rutile HfO2 was studied in PBEsol, where its volume equals 12 Å³ per atom. In the lab, HfO2 (P21/c) shows a volume of 11.53 Å³/atom (diffraction).
Within PBEsol, Cd5Se3Te2 (Imm2) (+0.8% biaxial strain in the (010) plane) is found to have an E_strain of 0.877 meV per atom and a mean in-plane stress σ∥ (positive = tensile) of 0.578 GPa.